Computed values

Mg₃Zn₅CdSe₉ in #157 by DFT-r2SCAN → E_form -1.03 eV atom⁻¹
Zr₂Ag₂In₃Sn in #69 by r2SCAN+rVV10 → E_form -0.34 eV atom⁻¹
Ni₂CuAl in #119 by DFT-HSE06 (remark: doubtful: it includes the strain energy of another functional's geometry) → E_form -0.31 eV atom⁻¹ [experiment: Ni2CuAl (alloy, Pm-3m): formation enthalpy = -155.6 kJ/mol, or -0.4032 eV/atom (high-temperature direct reaction calorimetry)]
TiV₇O₁₆ in #1 by WC (remark: doubtful: it includes the strain energy of another functional's geometry) → E_form -2.59 eV atom⁻¹
NiSbO₄ in #109 by DFT-PBEsol → E_form -1.15 eV atom⁻¹
ScHfGe₄ in #38 by DFT-HSE06 (remark: doubtful: it includes the strain energy of another functional's geometry) → E_form -0.57 eV atom⁻¹
MgIn₂Po₄ in #121 by DFT-HSE06 → E_form -0.46 eV atom⁻¹
Mo₂S₂SeTe in #8, 2D sheet, layer number N = 1 by rev-vdW-DF2 → E_form -0.67 eV atom⁻¹
Yb₂PdIr₃ in #166 by DFT-r2SCAN (remark: doubtful: two programs disagree under PBEsol) → E_form -0.79 eV atom⁻¹
V2Ru in P-3m1 by MACE-MPA-0 (machine-learned potential) → E_form -0.29 eV atom⁻¹
Zn₃STe₂ in #44 by DFT-HSE06 → E_form -0.70 eV atom⁻¹
FeCo₂Pt in #123 by DFT-PBEsol → E_form -0.08 eV atom⁻¹
GdOs₂Si₂ in #139 by DFT-r2SCAN (remark: doubtful: it includes the strain energy of another functional's geometry) → E_form -0.76 eV atom⁻¹
Ra₂TeF₂ in #139 by PET-MAD-S 1.6 (machine-learned potential) → E_form -3.19 eV atom⁻¹
Hf₂ZnIn in #123 by DFT-r2SCAN → E_form -0.21 eV atom⁻¹
Hf₂ZrSeTe₅ in #156 by DFT (LDA) (remark: doubtful: it includes the strain energy of another functional's geometry) → E_form -0.90 eV atom⁻¹
Ga₅P₂As₂Sb in #5 by DFT-r2SCAN → E_form -0.42 eV atom⁻¹
SrLaVO₄ in #63 by DFT-HSE06 (remark: doubtful: it includes the strain energy of another functional's geometry) → E_form -3.11 eV atom⁻¹
Cu4Zn2Ge2S4Te3Se in P1 by DFT-PBEsol → E_form -0.31 eV atom⁻¹
Cu₂CdGeSe₂Te₂ in #42 by DFT-HSE06 → E_form -0.37 eV atom⁻¹
In₄AlP₂Sb₃ in #5 by DFT-PBEsol → E_form -0.14 eV atom⁻¹
TlCl₃ in #12 by r2SCAN+D3(BJ) → E_form -0.91 eV atom⁻¹ [experiment: formation enthalpy = -0.816 eV/atom (monoclinic, 298 K)]
Be₂CuGaSe₄ in #121 by DFT-PBEsol → E_form -0.61 eV atom⁻¹
In₂AlPSb₂ in #6 by DFT-PBEsol → E_form -0.13 eV atom⁻¹
CaMgAgAu4 in I-4m2 by DFT-PBEsol → E_form -0.51 eV atom⁻¹
Au₂Al in #62 by r2SCAN+SOC (remark: doubtful: it includes the strain energy of another functional's geometry) → E_form -0.34 eV atom⁻¹ [experiment: Au2Al (phase not stated): formation enthalpy = -25 kcal/mol (298 K)]
MnGe₂ in #140 by MS0 (remark: doubtful: it includes the strain energy of another functional's geometry) → E_form -0.06 eV atom⁻¹
HgZn3Se3Te in Pm by DFT-PBEsol → E_form -0.46 eV atom⁻¹
SrZnOTe in #186 by r2SCAN+D4 → E_form -1.84 eV atom⁻¹
Ag₂Te₃ in #71 by MS-PBEl (remark: doubtful: it includes the strain energy of another functional's geometry) → E_form 0.01 eV atom⁻¹
Hf2S2SeTe in Pm, sheet, 1 layer by r2SCAN+D3(BJ) → E_form -1.49 eV atom⁻¹
Hf₃Ga₃Al₄Tl₂ in #22 by SevenNet-0 (machine-learned potential) → E_form -0.16 eV atom⁻¹